Calculated properties

- IrVO4 (P21): r²SCAN density 8.37 g/cm³, cohesive energy 5.65 eV/atom, states at Fermi level 0.06 per eV per atom
- MnPt4Th (F-43m, No. 216): the learned potential PET-OMATPES, at its own relaxed structure and not DFT's volume in a learned potential, at its own relaxed structure 18.29 Å³ per atom, formation energy in a learned potential, at its own relaxed structures -0.919 eV per atom, energy above rivals in a learned potential, at its own relaxed structures 98 meV per atom
- In5Sc3Sn4 (Pmmm, No. 47): r²SCAN volume 23.3 Å³/atom
- galenobismutite (Bi2PbS4): r2SCAN+rVV10 density 7.15 g/cm³, energy above competing phases -3 meV/atom, cohesive energy 3.45 eV/atom; vs experiment: density = 7.04 g/cm³ (galenobismutite)
- F6NiTc (P-31c, No. 163): r2SCAN+U volume 12.0 Å³/atom
- γ-CuLi2O4Zr: r²SCAN computed band gap 1.39 eV
- K2BN2 (I4/mmm): r²SCAN volume 19.2 Å³/atom
- EuHMnSb (P4/nmm, No. 129): r²SCAN density 6.81 g/cm³, energy above competing phases -64 meV/atom, cohesive energy 3.32 eV/atom, states at Fermi level 0.23 per eV per atom
- CClTa (Pmmn, No. 59): r2SCAN+rVV10 density 6.92 g/cm³, energy above competing phases 258 meV/atom, cohesive energy 6.58 eV/atom, states at Fermi level 0.00 per eV per atom
- Ag2CoSe2 (Ibam, No. 72): r²SCAN energy above competing phases 63 meV/atom, states at Fermi level 0.02 per eV per atom
- Au3CsS2 (Cmcm, No. 63): r2SCAN+rVV10 formation energy -0.47 eV/atom
- orthorhombic manganese phosphide: GGA-PBE formation energy -0.62 eV/atom; vs experiment: formation enthalpy = -96.3 kJ/mol (powder)
- ordered Hf1.5Ti0.5As (P42/mmc, No. 131): a learned potential, which relaxed it where DFT didn't volume, as a learned potential alone relaxes it 18.06 Å³ per atom, formation energy, as a learned potential alone relaxes it -0.914 eV per atom, energy above rivals, as a learned potential alone relaxes it 59 meV per atom
- Mn5Pt3Sb4 (P-43m, No. 215): GGA-PBE volume 19.6 Å³/atom
- Ga4MnPd (F222, No. 22): r²SCAN net magnetic moment 0.00 μB/atom
- LiCo2F6 (P312): r2SCAN+U formation energy -2.45 eV/atom
- YNiIn2 (Cmcm): r2SCAN+rVV10 formation energy -0.55 eV/atom
- Ga12NiY4 (Im-3m, No. 229): r²SCAN volume 18.2 Å³/atom
- AlB2-type niobium diboride (P6/mmm, No. 191): r²SCAN density 6.87 g/cm³, cohesive energy 7.03 eV/atom, states at Fermi level 0.33 per eV per atom; vs experiment: density = 7000 kg/m³ (hexagonal), cohesive energy = 480.3 kcal/mol, or 6.943 eV per atom (derived from formation enthalpy at 298 K)
- manganese oxyhydroxide (P21, No. 4): r2SCAN+U formation energy -1.67 eV/atom; vs experiment: MnO(OH) (monoclinic, P21/c): formation enthalpy = -577 kJ/mol (298 K)
- PbSnF8 (I-4m2): HSE computed band gap 4.13 eV
- rhombohedral KIO3 (R3m): GGA-PBE computed band gap 2.60 eV; vs experiment: KIO3 (P1): optical gap = 4.02 eV (single crystal, 298 K, optical absorption edge)
- o'-P2O5 (Pnma): r2SCAN+rVV10 shear modulus 44 GPa, Young's modulus 101 GPa; vs experiment: P2O5 (amorphous): shear modulus = 12.1 GPa, Young's modulus = 31.1 GPa
- Ti3Ru3Ge2Si (P-62m): r²SCAN shear modulus 95 GPa, Young's modulus 247 GPa
- YbTaO4 (C2/c): r²SCAN (remark: the magnetic order is undecided) net magnetic moment 0.17 μB/atom; vs experiment: YbTaO4 (M' monoclinic, P2/c): saturation moment per atom = 0.249 μB (powder, isothermal magnetization up to 14 T)
- B6BrK3O10 (R3m, No. 160): r²SCAN formation energy -2.54 eV/atom
- Fe2Sn (Fd-3m): GGA-PBE largest atomic moment 2.22 μB, magnetisation 1.14 T, size of the spin polarisation at Fermi level 39 %, lead of parallel spins over the best other order 71.3 meV per magnetic atom
- Hf4InS8 (F-43m, No. 216): GGA-PBE formation energy -1.35 eV/atom
- GdAsTe (P-62m): GGA-PBE net magnetic moment 0.00 μB/atom
- parkerite-type Bi2Rh3Se2: r²SCAN volume 21.2 Å³/atom
- BaCuTiS3 (Cmcm): r²SCAN (remark: the magnetic order is undecided) largest atomic moment 0.83 μB, magnetisation 0.09 T, lead of parallel spins over the best other order 0.0 meV per magnetic atom
- TlCuSe2 (I-42d): GGA-PBE formation energy -0.23 eV/atom; vs experiment: formation enthalpy = -97.91 kJ/mol (298 K, EMF with Cu4RbCl3I2 solid electrolyte)